Simulation summary

PBEsol run on rhombohedral MgCd4Se2Te3 (R3m), 4 GPa (remark: without LO-TO splitting) finished: highest-frequency Γ mode without LO–TO splitting = 302 cm⁻¹
r²SCAN run on tetragonal LaNi2As2 (I4/mmm), (001) plane strained biaxially by -1.5% finished: unit-cell parameter a = 4.052 Å, unit-cell parameter c = 10.55 Å, density = 7.786 g/cc, average nearest-neighbor distance ⟨d_NN⟩ = 2.519 Å, d_min(Ni–first shell) = 2.345 Å, maximum first-shell bond length around nickel = 2.345 Å [experiment: unstrained LaNi2As2 (tetragonal ThCr2Si2-type, I4/mmm): c = 9.93 Å (diffraction)]
TASK run on hexagonal RbC (P-62m) finished: calculated minimum direct band gap = 4.887 eV
SevenNet-0 (machine-learned potential) run on trigonal GeSn2 (P3m1), under uniaxial strain of +3% in the [0001] direction finished: atomic volume = 33 Å³ per atom
SG4 run on tetragonal Ag2HgSiSe4 (I-42m) finished: atomic volume = 25 Å³ per atom
r²SCAN+SOC run on trigonal Ca2Li3 (P-3m1) finished: heat of formation = 0.1 eV atom⁻¹
LDA run on Rb3Sc3TeSe5 (Cm) (remark: doubtful: it includes the strain energy of another functional's geometry) finished: ΔE_mix vs. R-3m RbScTe2 and R-3m RbScSe2 = 9.899 meV per atom
TASK run on monoclinic Cd2GeSiAs2P2 (C2) finished: calculated E_g = 1.6 eV